First-principles data

formula, symmetry, case, theory, remark, result, measured
ThCo2Si2, I4/mmm, -, PBEsol, -, lattice constant a 3.988 Å; lattice constant c 9.581 Å; density 8.850 g/cm³; mean distance to the nearest neighbour 2.447 Å; shortest distance between two atoms 2.284 Å, "a = 4.015, c = 9.76 Å (diffraction)"
FeB-type HfSi, -, "(010) facet, d_slab = 9.4 Å", rev-vdW-DF2, -, work function 3.8 eV, -
Ga2InMn3Ni6, P-3m1, "(10-10) facet, d_slab = 3.6 Å", PBE, -, work function 4.1 eV, -
CdCl2-type Cl2Co, -, "2D slab, 4-layer", LDA (VWN), -, largest spin moment on one atom 2.486 μB, -
costibite CoSSb, -, "(100) facet, d_slab = 9.0 Å", r²SCAN, -, work function 4.9 eV, -
rhombohedral Sb, R-3m, "neutral carbon interstitial defect, cell size N_atoms = 32", LDA, -, density of states within about 0.4 eV of the Fermi level 0.348 states/eV per atom, -
As2Te3, C2/m, "substitutional germanium impurity at the arsenic site (next to 6 Te), 1 out of 12", PBE+D3(BJ), -, substitution energy 0.1 eV, -
Na2S, Pnma, "(001) facet, d_slab = 16.6 Å", PBE, -, ionization potential 4.0 eV, -
O4SiSn, Cmmm, "(010) facet, d_slab = 16.1 Å", PW91, -, ionization potential 7.0 eV, -
AlGa2Sb3, Imm2, "(100) facet, d_slab = 8.7 Å", TPSS, -, electron affinity 3.9 eV, -
CuMgO2, I41/amd, "(001) facet, d_slab = 4.5 Å", PBE, -, density of states within about 0.2 eV of the Fermi level 0.430 states/eV per atom, -
MoRu7, Cmm2, "substitutional lead impurity at the molybdenum site, 1 out of 4", PBE, -, density of states within about 0.4 eV of the Fermi level 0.806 states/eV per atom, -
monoclinic C5Nb6, -, "substitutional oxygen impurity at the carbon site (site 3 of 3), O doping level: 20%", PBEsol, -, lattice constant a 5.438 Å; lattice constant b 9.423 Å; lattice constant c 5.425 Å; mean distance from the doped site to its 6 nearest neighbours 2.282 Å; change in volume per atom -0.627 %, -
PtS2, -, 2D slab, PBEsol, -, electron affinity 4.5 eV, -
hafnon (HfO4Si), -, "(110) facet, d_slab = 4.7 Å", HSE06@PBE, -, calculated smallest direct gap 5.703 eV, -
TiNbCN, I-4m2, "neutral N vacancy (next to 2 Nb and 4 Ti), 32-atom cell", PBE, -, density of states within about 0.4 eV of the Fermi level 0.358 states/eV per atom, -
NbSe3Ta, P21/m, "(010) facet, d_slab = 5.2 Å", RPBE, -, ionization potential 4.6 eV, -
YScN2, P4/mmm, "(110) surface, 11.8 Å film", WC, doubtful: it includes the strain energy of another functional's geometry, surface energy 1.2 J/m2, -
OsSbSe, P21/c, "(001) surface, 8.8 Å film", PBEsol, -, surface energy 1.3 J/m2, -
Ir3Pt, Pmmn, "(010) facet, d_slab = 7.7 Å", PBE, -, density of states within about 0.2 eV of the Fermi level 1.355 states/eV per atom, -
CdI2-type I2Mg, -, -, PBE+D3(BJ), -, volume 33 Å³/atom, "volume = 34.18 Å³/atom (150 K, diffraction)"
HfO8Ti2Zr, P2, -, AM05, -, volume 13 Å³/atom, -
roquesite (CuInS2), -, "(110) facet, d_slab = 5.9 Å", PBE, -, ionization potential 5.2 eV, CuInS2 (I-42d): ionisation energy = 5.05 eV
S5SeSn3, P3m1, "substitutional chlorine impurity at the sulfur site (site 1 of 5), 1 out of 20", PET-OMat-S (machine-learned potential), doubtful: it includes the strain energy of another functional's geometry, substitution energy -0.6 eV, -